Simulation summary

- Ga4Zr5 (P63/mcm): DFT-LDA electronic density of states near the Fermi level (within about 0.4 eV) 0.919 states/eV per atom
- Nb2Pd (Fmmm), (100) surface, 5.4 Å film: vdW-DF2 electron work function 3.84 eV
- CdLaCsTe3 (Cmcm), S at the Te position (4-fold site), 1-in-18 replacement: DFT (r2SCAN) length of lattice vector a 4.683 angstrom, lattice parameter b 16.97 angstrom, unit cell dimension c 12.18 angstrom, average distance from the impurity site to the 4 nearest atoms 2.829 angstrom, relative change in mean atomic volume -1.830 %
- NbOI3 (C2): DFT-LDA calculated largest gap near EF 0.730 eV, calculated gap between the highest occupied and lowest unoccupied levels 0.730 eV
- orthorhombic Cu2BaSe2, (001) slab, 5.3 Å slab: hybrid DFT (HSE06) calculated electronic band gap 1.40 eV; vs experimental value: bulk Cu2BaSe2 (Pnma): band gap 1.63 eV (diffuse reflectance)
- Sn4InSr (Immm), (010) slab, 7.0 Å slab: hybrid DFT (HSE06) calculated electronic band gap 0.00 eV
- Co2WNbTa2 (Fmm2): optPBE-vdW electronic density of states near the Fermi level (within about 0.4 eV) 0.929 states/eV per atom
- Ni3ZrGe2Si2 (Pm): DFT (PBEsol) length of lattice vector a 4.844 angstrom, lattice parameter b 3.806 angstrom, unit cell dimension c 6.086 angstrom
- Zn2Ni9Ti (P4/mmm), neutral vacancy on the Ni sublattice (site 2 of 4), supercell of 48 atoms: DFT (r2SCAN) electronic density of states near the Fermi level (within about 0.4 eV) 0.750 states/eV per atom, spin polarisation near the Fermi level -53.26 %, net spin magnetization integrated over the cell 11.1 μ_B, largest on-site spin moment 0.622 μ_B
- Hg4CdSe3Te2 (Imm2), (100) slab, 8.9 Å slab: BLYP (remark: doubtful: it includes the strain energy of another functional's geometry) surface energy γ 0.04 J m-2
- La2RuPd (Fm-3m), neutral Ru vacancy, 32-atom cell: TM electronic density of states near the Fermi level (within about 0.4 eV) 0.627 states/eV per atom
- WCrN2 (Cm): hybrid DFT (HSE06) electronic density of states near the Fermi level (within about 0.4 eV) 0.214 states/eV per atom, largest on-site spin moment 2.928 μ_B
- TaLa2KO6 (R3), neutral vacancy on the O sublattice (4-fold site), supercell of 30 atoms: DFT (PBEsol) (remark: doubtful: the cell isn't fully relaxed) calculated largest gap near EF 2.869 eV, calculated gap between the highest occupied and lowest unoccupied levels 0.516 eV
- AuLaAs (P63/mmc): vdW-DF (remark: doubtful: it includes the strain energy of another functional's geometry) E_f -0.80 eV atom⁻¹
- RbMgAuTe2 (Cmme): hybrid DFT (HSE06) cell volume per atom 35.2 Å³/atom
- HfWTe3S (Cm): r2SCAN+rVV10 cell volume per atom 25.8 Å³/atom
- CaScBi2 (R-3m): SevenNet-l3i5 (machine-learned potential) elastic tensor component C44 22.59 GPa, isotropic Poisson ratio (VRH) 0.374, polycrystalline longitudinal elastic wave velocity vl 2.781 km/s, transverse sound velocity vt of the polycrystalline aggregate 1.249 km/s, Debye temperature (elastic) 133.5 K
- ScAsO3 (R3m), neutral vacancy on the Sc sublattice, 35-atom cell, chemical potentials of the pure elements: DFT (r2SCAN) formation energy E_f 10.88 eV
- WMnBaO6 (P312), (11-20) slab, 5.1 Å slab: DFT (r2SCAN) electron affinity (EA) 4.83 eV
- Pd3Co3Fe2 (P-4m2), neutral interstitial B atom, 32-atom cell, chemical potentials of the pure elements: DFT (PBEsol) formation energy E_f 0.10 eV
- Ru6Hf2C (Fm-3m): DFT (r2SCAN) electronic density of states near the Fermi level (within about 0.4 eV) 0.924 states/eV per atom
- Pt2Sc3 (P-3m1), (10-10) slab, 7.9 Å slab: SCAN+rVV10 electronic density of states near the Fermi level (within about 0.2 eV) 0.763 states/eV per atom
- Ru2BaAs2, (101)-oriented slab, ~8 Å thick, indexed on the ordered crystal's axes, outermost As replaced by Sb: WC calculated electronic band gap 0.00 eV
- Mo2TiSi2C5 (P3m1), neutral vacancy on the C sublattice (site 1 of 5), supercell of 40 atoms: DFT (PBEsol) electronic density of states near the Fermi level (within about 0.4 eV) 0.509 states/eV per atom